Calculated properties

| Formula | Symmetry | System | Theory | Remark | Mean atomic volume [A^3/atom] | experimental value |
|---|---|---|---|---|---|---|
| Ti2PbSrO6 | P4/mmm | - | MACE-MPA-0+D3(BJ) (machine-learned potential) | - | 12 | - |
| Li2SbAsO6 | R-3 | R-3 order with 100% unlike pairs | SCAN | - | 10 | - |
| ZnLiB2 | P-6m2 | - | GGA-PBE | - | 10 | - |
| HfZrPb2O6 | P4mm | - | GGA-PBEsol | - | 14 | - |
| BaSe3 (barium triselenide) | P-42_1m | +0.75% biaxial strain in the (001) plane | GGA-PBEsol | - | 27 | unstrained BaSe3 (P-421m): volume = 28.15 Å³/atom (diffraction) |
| AsTe | Fm-3m | +0.8% uniaxial strain along [111] | GGA-PBE | - | 26 | - |
| gamma-titanium aluminide | P4/mmm | +2.4% biaxial strain in the (100) plane | GGA-PBEsol | - | 16 | - |
| Al8P2As3Sb3 | P3m1 | - | MACE-MPA-0 (machine-learned potential) | - | 25 | - |
| Hf2SnSiO8 | I-4m2 | +3% biaxial strain in the (001) plane | GGA-PBE | - | 13 | - |
| CaCrO4 (calcium chromate) | I4_1/amd | +1.5% biaxial strain in the (001) plane | PET-OMat-S (machine-learned potential) | - | 15 | unstrained CaCrO4 (I41/amd): volume = 13.89 Å³/atom (diffraction) |
| KFeAs3O9 | R3 | - | PBE+U | - | 18 | - |
| WMo | R-3m | at 6 GPa | MACE-MPA-0 (machine-learned potential) | - | 16 | - |
| GaInNAs | P3m1 | +1.2% uniaxial strain along [11-20] | GGA-PBEsol | - | 19 | - |
| Zr3CN | R3c | +2.4% biaxial strain in the (0001) plane | GGA-PBE | - | 16 | - |
| FeMnTi2 | P4/mmm | - | PET-OMat-S (machine-learned potential) | - | 13 | - |
| Ru2SbS | Pmm2 | - | SevenNet-0 (machine-learned potential) | doubtful: it relaxed to a cell whose proportions differ from the given one's by over 8% | 17 | - |